As measured, O2Si (phase not stated) has a band gap of 9.0 eV (300 K). r2SCAN0 gives O2Si in I4/mcm, no. 140 a computed band gap of 8.18 eV.
GW (G0W0 from r2SCAN) predicts that O2S2Sc2Ti in P63/mmc, no. 194 has a computed band gap of 0.83 eV.
r2SCANh gives the copper hafnium selenide Cu2HfSe3 in C2/m, no. 12 a computed band gap of 1.31 eV.
HSE06 gives HK2O4Ta in Cm, no. 8 a computed band gap of 3.84 eV.
When CsI (Pm-3m) is measured, the band gap is 6.3 eV (B2 (CsCl-type)). DD-r2SCANH with spin-orbit coupling predicts that B2 CsI has a computed band gap of 6.13 eV.
HSE06 predicts that Sr3Be3W2O12 in Ia-3d has a computed band gap of 4.54 eV.
r2SCAN gives LiAgGaF6 in C2/c a computed band gap of 0.88 eV.
HSE06 predicts that the zinc titanium nitride ZnTiN2 in P63mc, no. 186 has a computed band gap of 2.02 eV.
r2SCAN gives Th3Ni3Bi4 intermetallic in I-43d, no. 220 a computed band gap of 0.88 eV.
r2SCAN predicts that KTh2Se6 in Immm (no spin) has a computed band gap of 0.00 eV.
r2SCAN predicts that the potassium copper manganese fluoride KCuMnF6 in Pccm, no. 49 has a computed band gap of 0.78 eV.
HSE06 predicts that Na2TlVSe4 in I-42m has a computed band gap of 1.63 eV.
Measurements on IrSbZr (F-43m) find an optical gap of 1.9 eV (diffuse reflectance). HSE06 predicts that half-Heusler IrSbZr has a computed band gap of 2.09 eV.
HSE06 with spin-orbit coupling predicts that cubic perovskite Cl3PbRb in Pm-3m, no. 221 has a computed band gap of 1.34 eV.
HSEsol predicts that RbAu3Se2 in P-3m1 has a computed band gap of 2.06 eV.
DD-r2SCANH with spin-orbit coupling gives the barium copper thorium selenide BaCu2ThSe4 in Cm, no. 8 a computed band gap of 2.13 eV.
r2SCAN predicts that Au2GaBS4 in I222 has a computed band gap of 0.72 eV.
DD-r2SCANH predicts that the magnesium phosphide MgP4 in C2/c, no. 15 has a computed band gap of 1.71 eV.
r2SCAN+U gives NaFe(SO4)2 in C2/m a computed band gap of 2.27 eV.
HSE06 predicts that the barium silver copper telluride BaAgCuTe2 in P3m1, no. 156 has a computed band gap of 1.77 eV.
HSE06 predicts that Ba(OH)2·2H2O in Cm has a computed band gap of 6.36 eV.
DD-r2SCANH with spin-orbit coupling gives the lutetium hafnium oxide Lu2Hf4O11 in Cm, no. 8 a computed band gap of 6.13 eV.
HSE06 predicts that the lutetium rhodium oxide Lu3RhO6 in R3, no. 146 has a computed band gap of 3.93 eV.
HSE06 predicts that CsF6P in Fm-3m, no. 225 has a computed band gap of 9.26 eV.